DFT results

[DFT-r2SCAN] YTlO₃ (R32): formation enthalpy = -2.27 eV/atom
[DFT-PBE] spinel FeCr2S4 (Fd-3m), at 5 GPa (remark: doubtful: the average over energy may be far from the value at the Fermi level itself, and can even change the other way): average DOS within approximately ±0.4 eV of the Fermi level = 0.481 states/eV per atom, spin polarization ratio near the Fermi energy = 83.33 %
[MACE-MPA-0+D3(BJ) (machine-learned potential)] AlB₃N₄ (Pmm2), at p = 1.5 GPa: lowest optical phonon frequency at Γ (imaginary shown as negative) = -243.8 cm-1
[DFT-PBE] Fe₂OF₃ (Cmcm), -0.5% (001) biaxial strain (remark: not the ground state): net magnetic moment μ = 1.50 Bohr magnetons per atom
[DFT-PBE] HfTaWC₃ (C2/c): ρ_calc = 14.15 g/cc, average nearest-neighbor distance = 2.215 Å, lattice parameter a = 5.508 Å, lattice constant b = 9.529 Å, unit-cell edge length c = 5.498 Å, conventional-cell β = 109.6 °
[DFT-PBE] NbSTe (P3̄m1): calculated energy band gap = 0.00 eV
[DFT-PBEsol] NiMo₂ (Fm3̄m): formation enthalpy = 0.71 eV/atom
[DFT-PBE] ordered Ga₀.₈Al₀.₂As₀.₆Sb₀.₄ (Cm), +0.8% (001) biaxial strain: lattice parameter a = 14.02 Å, lattice constant b = 4.233 Å, unit-cell edge length c = 10.27 Å, ρ_calc = 4.875 g/cc, average nearest-neighbor distance = 2.533 Å, distance from aluminum to the closest atom in its first coordination shell = 2.508 Å
[SevenNet-0 (machine-learned potential)] GaAl₂N₃ (P3m1), uniaxially strained by +2% along [0001]: ΔE vs. the undeformed cell = 4.729 meV per atom, uniaxial tensile stress (negative in compression) = 6.890 GPa
[DFT-PBE] Sn₃Si₄Ge₇ (R3m), +0.8% (0001) biaxial strain: out-of-plane strain ε⊥ for the (0001) orientation = -0.296 %
[DFT-PBE] ordered Mg₀.₅Cd₀.₅GeO₃ (R3): mean atomic volume = 10.9 Å3/atom
[DFT-PBEsol] HfZr₄VN₆ (Pm): ρ_calc = 8.355 g/cc, average nearest-neighbor distance = 2.208 Å, lattice parameter a = 5.485 Å, lattice constant b = 3.175 Å, unit-cell edge length c = 7.743 Å, conventional-cell β = 90.11 °
[DFT-PBE] BiSbS₃ (Pmc2₁): calculated energy band gap = 1.25 eV
[DFT-PBEsol] Cr3Si-type Nb₃Rh: mean atomic volume = 16.6 Å3/atom [lab value: volume = 16.73 Å³/atom (diffraction)]
[DFT-PBE] NaCrWS4 (P2/m): mean atomic volume = 20.0 Å3/atom
[MACE-MPA-0 (machine-learned potential)] ordered Ta₅Ge₁.₅Si₁.₅ (Fmm2) (remark: without LO-TO splitting): highest Γ-point phonon frequency = 412 cm-1